With r²SCAN+rVV10, we obtain for ordered InAs0.75P0.25 [I-42m] a volume per atom of 27.4 Å3/atom. With r2SCAN, we obtain for Bi2CuO4 [P4/ncc] a volume per atom of 15.1 Å3/atom. When it is measured, the volume is 14.90 Å³/atom (diffraction). Calculations on W2O4(PO4) [P212121] with r2SCAN yield a volume per atom of 13.9 Å3/atom. Experiment gives W2O4(PO4) (P212121) a volume of 13.69 Å³/atom (diffraction). Calculations on InSn3Sb [P21/m] with r²SCAN+rVV10 yield a volume per atom of 28.0 Å3/atom. Calculations on YZnAsO [P4/nmm] with HSE06+D3 yield a volume per atom of 16.4 Å3/atom. Calculations on La5In2Ge [Pbam] with r2SCAN yield a volume per atom of 31.8 Å3/atom. Calculations on ScTeI [Pmmn] with rev-vdW-DF2 yield a volume per atom of 33.2 Å3/atom. With r²SCAN+rVV10, we obtain for NiIn3 [Pnma] a volume per atom of 19.6 Å3/atom. With r2SCAN, we obtain for ScZr3C3O [Amm2] a volume per atom of 12.7 Å3/atom. With r2SCAN, we obtain for Fe3Co [P4/mmm] a volume per atom of 11.4 Å3/atom. With r²SCAN+D4, we obtain for terbium monobromide (TbBr) [R-3m] a volume per atom of 30.8 Å3/atom. With HSE06, we obtain for ZrBe8Si7As4P12 [P1] a volume per atom of 17.6 Å3/atom. Calculations on RuPd15B8 [Cm] with r2SCAN yield a volume per atom of 12.6 Å3/atom. With r²SCAN+rVV10, we obtain for La3Pt8Ga3 [Pnnm] a volume per atom of 19.0 Å3/atom. Calculations on Y5Se2 [C2/c] with r2SCAN yield a volume per atom of 28.0 Å3/atom. Calculations on Ag8Ta3Nb4AsO24 [I4/mmm] with HSE06 yield a volume per atom of 12.1 Å3/atom. With r2SCAN, we obtain for TiNbOs [Cmcm] a volume per atom of 15.8 Å3/atom. With r2SCAN, we obtain for CaCo2Si3 [Cmcm] a volume per atom of 14.2 Å3/atom. Calculations on Bi3AlSi6O18 [P3] with r²SCANh yield a volume per atom of 13.6 Å3/atom. With r2SCAN, we obtain for ScHfN2 [P63/mmc] a volume per atom of 11.4 Å3/atom. Calculations on W6Fe7 μ phase with r2SCAN yield a volume per atom of 13.2 Å3/atom. Calculations on GaCr(BO3)2 [R-3] with r2SCAN yield a volume per atom of 8.6 Å3/atom. Calculations on tantalum metal (Ta) [Im-3m] (spin-restricted) with r2SCAN yield a volume per atom of 18.0 Å3/atom. Experimentally, Ta (Im-3m) has a volume of 18.06 Å³/atom (diffraction). Calculations on Cu9Al27As17NSe18 [Pmm2] with r²SCANh yield a volume per atom of 21.7 Å3/atom. With r2SCAN, we obtain for Au2Al [Pnma] a volume per atom of 16.5 Å3/atom. With r2SCAN, we obtain for Ni3GaSn2 [P6/mmm] a volume per atom of 16.1 Å3/atom. With r2SCAN, we obtain for Cr47GeC48 [P-62m] (no spin) a volume per atom of 8.2 Å3/atom. With r2SCAN, we obtain for Ca2NiOsO6 [P21/c] a volume per atom of 11.2 Å3/atom. With r2SCAN, we obtain for Ti8NiZn3 [P4/mmm] a volume per atom of 15.7 Å3/atom. With r²SCANh, we obtain for MoCd7Sn8Sb8As8 [P1] a volume per atom of 30.9 Å3/atom. With r2SCAN, we obtain for 9R-barium metasilicate a volume per atom of 11.8 Å3/atom. Calculations on V3Mn3Si2 [R32] (spin-restricted) with r2SCAN yield a volume per atom of 11.5 Å3/atom.